DFT results

[r²SCAN] magnesium zinc oxide (MgZnO2) (Pmm2), P-4m2 order: volume = 11.8 Å³/atom
[LDA] thoria (P42/mnm): volume = 16.7 Å³/atom; vs observed: ThO2 (Fm-3m): volume = 14.57 Å³/atom (diffraction)
[GGA-PBE] intermetallic Au2CuInSn (P3m1), -4.5% biaxial strain in the (11-20) plane: volume = 20.2 Å³/atom
[r²SCAN] strontium hafnium niobium oxide (Sr2HfNbO6) (P4/mmm): volume = 13.6 Å³/atom